Crystal & Space group & System & Functional & Remark & Result & experiment \\
\hline
monoclinic In$_{3}$GaAl$_{2}$Sb$_{6}$ & Cm & +0.8% biaxial strain in the (100) plane & PBEsol & - & lattice constant a 14.82 Å; lattice constant b 4.521 Å; lattice constant c 12.75 Å; density 5.164 g/cm³; mean distance to the nearest neighbour 2.707 Å; shortest distance from Ga to its first shell of neighbours 2.652 Å & - \\
alpha-cristobalite SiO2 & P41212 & - & PBEsol & - & bulk modulus 24 GPa & bulk modulus 16.4 GPa (single crystal, Brillouin scattering) \\
MoSnSe4 & P-6m2 & - & r²SCAN+rVV10 & doubtful: it includes the strain energy of another functional's geometry & formation energy -0.3 eV/atom & - \\
rhombohedral Y$_{3}$GaN$_{4}$ & R$\bar{3}$m & - & PBEsol & - & elastic constant C33 331.9 GPa; elastic constant C44 81.24 GPa; Poisson's ratio (Hill average) 0.320; longitudinal speed of sound in a polycrystal 6.612 km/s; transverse speed of sound in a polycrystal 3.402 km/s; elastic Debye temperature 481.8 K & - \\
monoclinic FePtNi$_{2}$ & P2/m & - & PBEsol & - & formation energy -0.1 eV/atom & - \\
Pb2SnTiO6 & Fm-3m & -2.25% biaxial strain in the (001) plane & PBEsol & - & density 9.046 g/cm³; mean distance to the nearest neighbour 2.103 Å; shortest distance from Pb to its first shell of neighbours 2.762 Å; longest distance from Pb to its first shell of neighbours 2.822 Å; strain normal to the (001) plane 1.900 % & - \\
CaYPS & P4/mmm & -2.4% biaxial strain in the (100) plane, other dimensions held & PBEsol & - & mean distance to the nearest neighbour 2.753 Å; shortest distance from Y to its first shell of neighbours 2.753 Å; longest distance from Y to its first shell of neighbours 2.769 Å & - \\
tetragonal MnSe & I$\bar{4}$m2 & - & PBE+U & - & net magnetic moment 0.0 μB/atom & - \\
tetragonal Cd$_{3}$F$_{2}$Br$_{4}$ & I4/mmm & at 4.5 GPa & HSE06@PBE & - & calculated band gap 3.2 eV & - \\
tetragonal K$_{2}$PdCl$_{4}$ & P4/mmm & +3.6% biaxial strain in the (100) plane & HSE06 & - & calculated smallest direct gap 2.939 eV & unstrained K2PdCl4 (P4/mmm): optical gap 1.83 eV (single crystal, 8 K, optical absorption) \\
wurtzite MgTe & - & +1% biaxial strain in the (0001) plane & PBE & - & lowest optical phonon at the zone centre (negative if imaginary) 40.42 cm⁻¹; mean electronic relative permittivity 5.541; long-wavelength refractive index (mean over directions) 2.354; birefringence (extraordinary less ordinary index) 0.023 & - \\
orthorhombic TiNb$_{7}$N$_{8}$ & Pmmm & - & PET-OMAD-S (machine-learned potential) & - & shear modulus (Hill average) 147.9 GPa; Young's modulus (Hill average) 384.7 GPa & - \\